Formula  Space group  Case  Theory  Remark  Result  measured
rhombohedral InGa₂Al₂P₅  No. 160  -  PET-MAD-S 1.6 (machine-learned potential)  -  volume per atom 21.4 Å3/atom  -
α′-Ag3In  Pm-3m  -  DFT-PBE  without LO-TO splitting  highest Γ-point phonon frequency 140 cm^-1  -
orthorhombic Ge₂N₂O  No. 36  (010) in-plane biaxial strain of -3%  revPBE+D3(BJ)  -  volume per atom 13.0 Å3/atom  unstrained Ge2N2O (Cmc21): volume = 13.68 Å³/atom (diffraction)
ScGa2AlO6  Cm  at 3 GPa  GLLB-SC  -  calculated Eg 5.86 eV  -